DFT results

ZrTiV2N4 [P2/m, #10], biaxially strained by +2.4% in the (001) plane
functional: r²SCAN
remark: doubtful
volume per atom: 10.0 A^3/atom

half-Heusler NbCoSb [F-43m, #216]
functional: rVV10
volume per atom: 18.3 A^3/atom

AgCu5Sn2 [Pmm2, #25]
functional: GGA-PBEsol
volume per atom: 14.6 A^3/atom

defect chalcopyrite mercury selenogallate, biaxially strained by -1% in the (001) plane
functional: r²SCAN
volume per atom: 25.9 A^3/atom

fcc metallic silver
functional: LDA
volume per atom: 16.0 A^3/atom
measured: volume = 17.05 Å³/atom (293 K, diffraction)

Ti5Nb [Pmm2]
functional: PET-OMAD-S (machine-learned potential)
volume per atom: 16.7 A^3/atom

AlB3N4 [Imm2, #44]
functional: GFN1-xTB (tight binding)
remark: doubtful: it relaxed to a cell whose proportions differ from the given one's by over 8%
volume per atom: 11.6 A^3/atom

LaBaPI2 [P-6m2, #187], at 6 GPa
functional: rVV10
volume per atom: 39.3 A^3/atom

rhombohedral barium metatitanate
functional: r²SCAN
volume per atom: 13.0 A^3/atom
measured: volume = 12.83 Å³/atom (diffraction)

zinc-blende mercury(II) sulfide
functional: Stillinger-Weber (force field)
volume per atom: 25.1 A^3/atom
measured: volume = 25.05 Å³/atom (diffraction)

AgCl [P63mc]
functional: GGA-PBEsol
volume per atom: 25.5 A^3/atom
measured: AgCl (Fm-3m): volume = 21.33 Å³/atom (diffraction)

VTa5C6 [P-3m1, #164]
functional: PET-OMAD-S (machine-learned potential)
volume per atom: 10.6 A^3/atom